Calculated properties

Pt7Pb in Fm-3m, -2% biaxial strain in the (110) plane by EAM (force field) -> volume 16.7 Å³/atom
AgCu2Al3 in No. 164 by DFT-PBEsol -> volume 14.1 Å³/atom
MnRh2Al4 in No. 166 by PET-OMat-S (machine-learned potential) -> volume 14.9 Å³/atom
WPt4SSe9 in P3m1 by rev-vdW-DF2 -> volume 20.9 Å³/atom
Hf4O4TeS3 in No. 107, I4mm ordering, 57% unlike pairs by rev-vdW-DF2 -> volume 16.5 Å³/atom
La3SnO2 in No. 139 by SOGGA11 -> volume 23.3 Å³/atom
TiN in No. 194, 1.5 GPa by DFT-PBEsol -> volume 9.6 Å³/atom; vs lab value: TiN (Fm-3m) at ambient pressure: volume = 9.51 Å³/atom (diffraction)
In2AsSb in P-4m2 by PET-OMat-S (machine-learned potential) -> volume 33.0 Å³/atom